Computed values

Co2Pd3Si10 in I4/mmm / SevenNet-l3i5 (machine-learned potential) (remark: doubtful: it relaxed to a cell whose proportions differ from the given one's by over 8%) / bulk modulus: 133 GPa
hexagonal molybdenum disilicide / PET-MAD-S 1.6 (machine-learned potential) / volume: 13.2 Å³ per atom [observed: MoSi2 (I4/mmm): volume 13.42 Å³/atom (diffraction)]
TiSO5 in Pnma, +1.5% shear strain between [100] and [001] / HSE06 / theoretical band gap: 3.62 eV
Ti<sub>2</sub>Nb<sub>3</sub>CrN<sub>6</sub> in P3m1 / PBEsol / lattice constant a: 3.020 Å / lattice constant c: 14.82 Å / density: 7.242 g/cm³ / mean distance to the nearest neighbour: 2.118 Å / shortest distance from Cr to its first shell of neighbours: 2.057 Å / longest distance from Cr to its first shell of neighbours: 2.061 Å
VNbC2 in P4/mmm / PET-OMAD-S (machine-learned potential) / volume: 10.0 Å³ per atom
NaBe<sub>2</sub>Ge<sub>2</sub> in P4/nmm / PET-OMAD-S (machine-learned potential) / lowest optical phonon at the zone centre (negative if imaginary): 84.35 cm⁻¹
delafossite ScCuO<sub>2</sub> in R-3m, P = 1.5 GPa / r2SCANh / theoretical smallest direct gap: 3.321 eV [observed: ScCuO2 (3-layer polytype, R-3m) at ambient pressure: optical gap 3.88 eV (powder, UV-vis absorption spectra)]
HfZr2TiSe8 in P-4m2 / PBE / density: 6.118 g/cm³ / mean distance to the nearest neighbour: 2.665 Å / lattice constant a: 4.599 Å / lattice constant c: 13.35 Å / mean distance from the Se site to its 2 nearest neighbours: 2.665 Å
Ti<sub>2</sub>AlN<sub>3</sub> in P6<sub>3</sub>mc / PBEsol / volume: 11.5 Å³ per atom
rock-salt cesium hydride in Fm-3m / PBEsol / mean electronic relative permittivity: 3.297 / long-wavelength refractive index (mean over directions): 1.816 / birefringence (extraordinary less ordinary index): 0.000 [observed: refractive index 1.28 (at 589 nm)]
CaMg<sub>2</sub>Sb<sub>2</sub> in P-3m1, +1% [11-20] uniaxial strain, lateral dimensions fixed / GW (G0W0 from LDA) / theoretical smallest direct gap: 1.861 eV
In<sub>2</sub>Ga<sub>2</sub>P<sub>3</sub>As in Pmm2, uniaxial [100] strain of -1% / LDA / mean electron mass: 0.05 electron masses
marcasite-type iron diselenide in Pnnm, -1% biaxial strain parallel to (010) / WC (remark: without LO-TO splitting) / top optical phonon: 337 cm⁻¹
CoW3 in Fm-3m / EAM (force field) / volume: 15.2 Å³ per atom
Zr2OsCu in P4/mmm, -0.8% uniaxial strain along [110] / SevenNet-l3i5 (machine-learned potential) (remark: doubtful: it relaxed to a cell whose proportions differ from the given one's by over 8%) / energy relative to the unstrained cell: 0.416 meV/atom / uniaxial stress, positive in tension: -0.939 GPa
GeS in F-43m / PET-OMat-S (machine-learned potential) (remark: doubtful: it includes the strain energy of another functional's geometry) / energy of formation: 0.01 eV per atom [observed: GeS (Pnma): formation enthalpy -69 kJ/mol (298 K)]
zinc-blende SiGe, P = 4 GPa / PET-OMat-S (machine-learned potential) (remark: without LO-TO splitting) / top optical phonon: 418 cm⁻¹ [observed: Si0.5Ge0.5 (diamond-type random alloy, Fd-3m): highest zone-centre phonon 490 cm⁻¹ (film, 300 K, Raman scattering)]
Co<sub>4</sub>Cu<sub>3</sub> in P3m1 / PBE / net moment: 0.90 μB per atom
half-Heusler LiZnAs in F-43m / PBE / shear modulus (Hill average): 40.22 GPa / Young's modulus (Hill average): 96.92 GPa / elastic constant C11: 101.4 GPa / elastic constant C12: 31.40 GPa / elastic constant C44: 44.14 GPa
SnSi3C4 in Amm2, +1.6% uniaxial strain along [100], other dimensions held / r2SCAN / hole mass (harmonic mean over directions): 0.444 m_e / energy relative to the unstrained cell: 3.857 meV/atom / uniaxial stress, positive in tension: 6.662 GPa
beta-Nb2N in P-31m, -2.4% biaxial strain in the (0001) plane / PET-OMat-S (machine-learned potential) / volume: 13.5 Å³ per atom
LaNi4Al8 in I4/mmm / PBE / lattice constant a: 8.714 Å / lattice constant c: 5.113 Å
PZT 50/50 in Imm2, +1.5% shear, axes [001] and [010] / HSE03 / theoretical band gap: 3.59 eV
TaTi<sub>3</sub>Si<sub>2</sub>Ge<sub>2</sub> in Pmmm, uniaxial [010] strain of +1.5% / r2SCAN / density of states within about 0.2 eV of the Fermi level: 0.537 states/eV per atom / energy relative to the unstrained cell: 1.230 meV/atom / uniaxial stress, positive in tension: 1.910 GPa
V<sub>5</sub>B<sub>2</sub>Si in I4/mcm, +0.8% biaxial strain parallel to (100) / LDA / density of states within about 0.4 eV of the Fermi level: 0.497 states/eV per atom
InGaP<sub>2</sub> in Pmn2<sub>1</sub>, +4.5% shear, axes [001] and [100] / GFN1-xTB (tight binding) / energy relative to the unstrained cell: 4.057 meV/atom / shear stress: 1.197 GPa
TiMo<sub>3</sub>N<sub>4</sub> in P2/m, -0.8% biaxial strain parallel to (100) / r2SCAN / longest distance from N to its first shell of neighbours: 2.191 Å / strain normal to the (100) plane: 0.596 %
TiCo in Pm-3m, at 8 GPa / r2SCAN (remark: doubtful) / net moment: 0.45 μB per atom
WReS<sub>4</sub>, 2D sheet / LDA / density of states within about 0.2 eV of the Fermi level: 0.492 states/eV per atom
brookite (titanium dioxide), -1.2% biaxial strain parallel to (001) / HSE06 / theoretical band gap: 3.79 eV [observed: unstrained TiO2 (brookite, Pbca): band gap 3.2 eV (approximate)]
cryolite-type GdNa3Br6 / PBE+U / lattice constant a: 7.323 Å / lattice constant b: 7.791 Å / lattice constant c: 13.15 Å / β of the conventional cell: 123.2 ° [observed: b = 7.741 Å (X-ray diffraction, on the paper's own axes)]
TaMoSe<sub>4</sub> in P-3m1, (0001)-plane biaxial strain: +1.5%, cell clamped out of plane / PBE+D3(BJ) / theoretical band gap: 0.00 eV